DFT results

Formula, Space group, System, Method, Volume [Å³/atom], measured
zinc pyrovanadate (Zn2V2O7), No. 2, ISPIN = 1, r2SCANh, 12.8, Zn2V2O7 (C2/m): volume = 12.71 Å³/atom (diffraction)
Ti4Nb4Pt9, No. 107, -, DFT-PBEsol, 15.4, -